How well do first-principles methods describe ScCo2Sn (Fm-3m)?

Net moment: calculated: r2SCAN 0 μB/atom; PBEsol 0.259 μB/atom; optB88-vdW+SOC 0.259 μB/atom; PBEsol+SOC 0.26 μB/atom; HSE12s 0.774 μB/atom; MS2 0.279 μB/atom; SOGGA 0.263 μB/atom; r²SCAN+SOC 0.281 μB/atom; HSE06 0.749 μB/atom; v2-sregTM 0.264 μB/atom; PBE 0.263 μB/atom; LDA (VWN) 0.257 μB/atom; LDA 0.253 μB/atom; optB86b-vdW 0.259 μB/atom | lab: 0.255 μB (saturation moment per atom, at 4.2 or 5 K)
Lattice constant a: calculated: PBEsol 6.119 Å; r2SCAN 6.179 Å | lab: 6.188 Å (diffraction); 6.19 Å (298 K)
Volume: calculated: PET-OMat-S (machine-learned potential) 14.97 Å³/atom; MACE-MPA-0 (machine-learned potential) 14.85 Å³/atom; vdW-DF-C09 14.4 Å³/atom; MS1 14.96 Å³/atom; r2SCAN 15.03 Å³/atom; optB86b-vdW 14.59 Å³/atom; r²SCAN+rVV10 14.58 Å³/atom; PBEsol 14.31 Å³/atom; LDA 13.83 Å³/atom; OFR2 14.42 Å³/atom; PBE 14.96 Å³/atom | lab: 14.81 Å³/atom (diffraction)